First-principles data

AlAgSiS4 (space group #82) by TASK -> directionally averaged hole effective mass (harmonic mean) 1.603 m0
Al4SrBaS4Se4 (space group #21), at 4 GPa by BEEF-vdW -> cell volume per atom 24.6 Å³/atom
HfO2 (space group #31) by GGA-PBEsol -> lattice parameter a 3.406 Å, b-axis length 5.134 Å, c-axis lattice parameter 3.790 Å, mass density 10.55 g/cm³, average nearest-neighbor distance 2.073 Å [experiment: HfO2 (phase not stated): density = 10.2 g/cm³]
Mg3Cd2ZnO6 (space group Amm2) by rVV10 -> wavenumber of the lowest-lying optical phonon at the Brillouin zone centre (negative if imaginary) -42.65 1/cm
In3PAsSb (space group P3m1) by HSE06 hybrid DFT (remark: doubtful: it includes the strain energy of another functional's geometry) -> E_f -0.26 eV/atom
Mg5CaSe6 (space group #12), +1% biaxial strain in the (100) plane, other dimensions held by PBE0 -> calculated electronic band gap 3.63 eV
cubic perovskite SnBaO3 by GGA-PBEsol -> calculated minimum direct band gap 1.194 eV [experiment: smallest direct gap = 3.57 eV (cubic perovskite, single crystal, 300 K, STEM-EELS)]
Pt3TeS2Se3 (space group #8) by GGA-PBEsol -> average DOS within approximately ±0.4 eV of the Fermi level 0.234 states/eV per atom